{"formula": "TeI₄", "sg": "I4₁/amd, tetragonal", "xc": "HSE06+D3", "calculated least direct gap [eV]": 2.23}
{"formula": "SrMn₂As₂", "sg": "P3̄m1, trigonal", "xc": "DFT (PBEsol)", "remark": "in its own antiferromagnetic order", "net magnetic moment [μB/atom]": 0.00}
{"formula": "TmAu2", "sg": "I4/mmm", "xc": "BEEF-vdW", "volume [Å³/atom]": 21.0, "lab value": "volume = 19.69 Å³/atom (diffraction)"}
{"formula": "BaGa₂Si₂O₈", "sg": "C2/c, monoclinic", "xc": "r2SCAN+D3", "electronic permittivity": 2.71}
{"formula": "Ca4LaO(BO3)3", "sg": "Cm", "xc": "HSE06 hybrid DFT", "volume [Å³/atom]": 13.0, "lab value": "volume = 13.01 Å³/atom (diffraction)"}
{"formula": "zinc-blende AlP", "sg": "F4̄3m, cubic", "xc": "r2SCAN+D4", "volume [Å³/atom]": 20.4}
{"formula": "MgZn2-type ScOs₂", "xc": "BLYP", "net magnetic moment [μB/atom]": 0.00}
{"formula": "rock-salt NaF", "xc": "MS2", "formation energy [eV/atom]": -2.70, "lab value": "formation enthalpy = -2.988 eV/atom (villiaumite)"}
{"formula": "alpha-Mn₂O₃", "sg": "Pbca, orthorhombic", "xc": "revTPSS", "spin moment of Mn [μB]": 3.28, "lab value": "ordered moment = 3.1 μB (for Mn, 2 K, neutron powder diffraction)"}
{"formula": "rock-salt TiC", "sg": "Fm3̄m, cubic", "xc": "r2SCAN+rVV10", "elastic constant C33 [GPa]": 543, "elastic constant C44 [GPa]": 189, "elastic constant C66 [GPa]": 189, "lab value": "C44 = 178 GPa (halite, single crystal)"}
{"formula": "chalcanthite (CuSO₄·5H₂O)", "xc": "revPBE", "remark": "it relaxed far from the starting structure", "spin moment of Cu [μB]": 0.69}
{"formula": "BiPS₄", "sg": "Ibca, orthorhombic", "case": "on the r2SCAN+rVV10 structure", "xc": "HISS", "calculated band gap [eV]": 2.63}
{"formula": "cubic Laves phase SmRh₂", "xc": "rVV10", "volume [Å³/atom]": 18.8, "lab value": "volume = 17.86 Å³/atom (diffraction)"}
{"formula": "CsCeCdSe₃", "sg": "Cmcm, orthorhombic", "case": "on the r2SCAN+rVV10 structure", "xc": "CAM-B3LYP", "calculated band gap [eV]": 5.71, "lab value": "band gap = 2.4 eV (orthorhombic)"}
{"formula": "h-TbInO₃", "case": "on the r2SCAN structure", "xc": "HSE06 hybrid DFT", "remark": "4f levels left out", "calculated least direct gap [eV]": 3.77}
{"formula": "BiCuOSe", "sg": "P4/nmm, tetragonal", "xc": "BLYP", "calculated band gap [eV]": 0.05, "lab value": "band gap = 0.82 eV (ZrSiCuAs type)"}
{"formula": "Ag8GeS6", "sg": "Pna21", "case": "on the r2SCAN structure", "xc": "r2SCAN0", "calculated least direct gap [eV]": 2.47, "lab value": "band gap = 1.39 eV (single crystal, photocurrent quantum yield spectra)"}
{"formula": "TaCl₃", "sg": "C2/m, monoclinic", "xc": "DFT (PBE)", "volume [Å³/atom]": 27.5, "lab value": "TaCl3 (Fd-3m): volume = 41.17 Å³/atom (diffraction)"}
{"formula": "filled skutterudite PrFe₄P₁₂", "xc": "revPBE", "bulk modulus [GPa]": 150}
{"formula": "ZrS₃", "sg": "P2₁/m, monoclinic", "xc": "DFT-LDA", "remark": "the highest of several in any direction", "LO phonon at Γ [cm⁻¹]": 509}
{"formula": "gray As", "sg": "R-3m", "xc": "RPBE", "remark": "it relaxed far from the starting structure", "calculated least direct gap [eV]": 1.82, "lab value": "As (orthorhombic, Cmce): band gap = 0.3 eV (approximate, electrical gap, conductivity vs temperature)"}
{"formula": "cubic Laves phase HfZn₂", "xc": "vdW-DF2", "volume [Å³/atom]": 17.7, "lab value": "volume = 16.34 Å³/atom (diffraction)"}
{"formula": "ZnSc₂S₄", "sg": "Fd3̄m, cubic", "xc": "r2SCAN0", "calculated band gap [eV]": 2.52, "lab value": "optical gap = 2.1 eV (spinel, optical absorption)"}
{"formula": "La₂Zr₂O₇ pyrochlore", "xc": "vdW-DF3-opt2", "isotropic shear modulus [GPa]": 86.4, "isotropic Young's modulus [GPa]": 221, "isotropic Poisson's ratio": 0.277, "elastic constant C11 [GPa]": 273, "elastic constant C12 [GPa]": 111, "elastic constant C13 [GPa]": 111, "lab value": "shear modulus = 94.2 GPa (pyrochlore, ceramic, 298 K, fully dense value, ultrasonic pulse-echo), Young's modulus = 238.8 GPa (pyrochlore, ceramic, 298 K, fully dense value, ultrasonic pulse-echo), Poisson's ratio = 0.28"}